Crystal & Space group & measured & Theory & Cell volume per atom [Å^3/atom] \\
\hline
AlLu2Si2 & Immm & volume = 19.07 Å³/atom (diffraction) & HSE06 & 19.1 \\